Within r2SCAN+U, AlInMoO₆ (space group P321, #150) is found to have a calculated band gap of 2.40 eV.
Within r2SCAN+rVV10, CsK2P11 (space group R32) is found to have a magnetic moment of 0.00 μB per atom.
RbSTl (space group P3m1, #156) was studied in vdW-DF-cx, where its magnetic moment equals 0.00 μB per atom.
PtSSn (space group Pca2₁, #29) was studied in r2SCAN with spin-orbit coupling, where its spin splitting at the valence edge in r2SCAN equals 62 meV, its spin splitting at the conduction edge in r2SCAN equals 64 meV and its valley splitting of the valence edge in r2SCAN equals 62 meV.
Cu₅NiSi₆Y₆ (space group P6̄2m, #189) (wavelength: 633, thickness: 10) was studied in DFT (PBEsol), where its least plasma energy over polarisations equals 2.09 eV, its ratio of the second-greatest to the greatest of the three principal plasma energies equals 1, its reflectance at 633 nm equals 55 %, its plasmonic quality −ε1/ε2 at 633 nm equals 0.57, its lightness L* equals 70 and its redness a* equals 11.
Pd₃SrZn₂ (space group P6/mmm, #191) (pair: Pd Zn) was studied in PET-MAD scaled to r2SCAN, in a cluster expansion on structures that the potential relaxed and DFT didn't (remark: or higher), where its temperature of full disorder by a learned potential's cluster expansion, scaled to DFT equals 4000 K.
Ni₄SbSn₃Zr₄ (space group P4̄3m, #215) was studied in r2SCAN with the coupling to phonons, where its Sommerfeld coefficient γ in r2SCAN equals 8.85 mJ/(mol K²).
spinel mercury indium sulfide was studied in DFT (r2SCAN), where its volume equals 23.4 Å³ per atom. In experiments on it, the volume is 22.57 Å³/atom (diffraction).
LiSnSb2 (space group R-3m) was studied in DFT (r2SCAN), where its magnetic moment equals 0.00 μB per atom.
GaPS₃Se (space group P2₁/c, #14) was studied in r2SCAN+rVV10, where its mean mass of the heavier carrier equals 2.16 mₑ and its ratio of the heavier carrier's mean mass to the lighter one's equals 1.79.
Within DFT (r2SCAN), Mg₂Tl (space group I4₁/amd, #141) is found to have a width of the hyperbolic range of photon energy of 0.00 eV, a chroma C* of 1, a lightness L* of 93, a redness a* of 0.00, a yellowness b* of -1 and a least plasma energy over polarisations of 5.58 eV.
Li4Al3Ge3O12Cl (space group P-43n) was studied in r2SCAN, static, by perturbation theory, where its largest static d for like polarisations equals 0.62 pm/V and its powder-averaged static d equals 0.45 pm/V.
Be₂Cl₆Mg (space group C2/c, #15) was studied in hybrid DFT (HSE06), where its calculated least direct gap equals 7.08 eV.
Within DFT (r2SCAN), FeO(OH) (ferric oxyhydroxide) (space group R3m, #160) is found to have a largest atomic moment of 3.83 μB, a magnetisation of 0.00 T and a lead of parallel spins over the best other order of -86 meV per magnetic atom. As measured, FeO(OH) (α (goethite), Pnma) has an ordered moment of 4 μB (for Fe). As measured, FeO(OH) (α, goethite, Pnma) has a saturation magnetisation of 0.0025 T (298 K, approximate, weak ferromagnetism of antiferromagnet).
AgSeTl (space group Cmce, #64) was studied in r2SCAN+rVV10, where its lowest optical vibration at Γ equals -6 cm⁻¹ and its top vibration frequency equals 149 cm⁻¹.
Within DD-r2SCANH with spin-orbit coupling, F₄La₂S₂Sr (space group I4/mmm, #139) is found to have an excess of the least direct gap over the band gap by DD-r2SCANH of 0.00 eV.